Simulation summary

Formula, Space group, System, Method, Remark, Result, experiment
Ni3Pt8Cu, P-3m1, -, DFT (r2SCAN), -, modulus of elasticity 236 GPa, -
ordered Ge0.6875Si0.3125O2, Cmmm, -, DFT (r2SCAN), -, incompressibility 270 GPa, -
TiVMoN3, R3, -, DFT (r2SCAN), -, rigidity modulus 258 GPa; modulus of elasticity 619 GPa, -
TaMnCoAl, F-43m, "(331) surface, no spin", DFT (r2SCAN), may be polar, γ_surf 3.33 J/m^2, -
AgBiP2S6(100), P21, slab: large, the study of adsorption in HSE06+D4 (starting from r2SCAN+rVV10's structures), -, E_ads of CO (HSE06+D4) -0.29 eV, -
LaY(BO3)2(010), Pmc21, -, DFT (r2SCAN), -, γ_surf 1.20 J/m^2, -
Zr3Ni3Sb4, I-43d, -, hybrid DFT (HSE06), -, theoretical direct band gap 0.90 eV, -
NaY2S3, Immm, (010) surface, DFT (r2SCAN), -, γ_surf 0.58 J/m^2, -
NiAs-type manganese monotelluride, -, -, hybrid DFT (HSE06), -, theoretical direct band gap 2.17 eV; theoretical fundamental gap including spin–orbit effects 1.10 eV, "smallest direct gap 1.3 eV (NiAs type, approximate), band gap 1.27 eV"
CaGe3, Cmcm, -, DFT (r2SCAN), -, cell volume per atom 21.9 Å³ per atom, -
SiS2, P-3c1, -, r2SCAN+D4, -, net magnetization 0.00 μB/atom, -
PbSnGe2Te4, R3m, -, r2SCAN+rVV10, -, ΔHf -0.19 eV atom⁻¹, -